Computed values

With DFT (LDA), we obtain for cobaltite (cobalt sulfarsenide) a calculated E_g^dir of 1.113 eV.

With DFT (LDA), we obtain for C18H10Cl2O2S2 (P-1) (P = 2 GPa) a calculated E_g^dir of 1.169 eV. When C18H10Cl2O2S2 (P-1) at ambient pressure is measured, the optical gap is 2.08 eV (295 K, optical spectroscopy).